Calculated properties

CdMgTe2 (space group P3m1, trigonal); DFT (PBEsol); volume: 34 Å^3/atom
AlN (space group F-43m); DFT (PBEsol); volume: 10 Å^3/atom [expt.: AlN (P63mc): volume = 10.43 Å³/atom (diffraction)]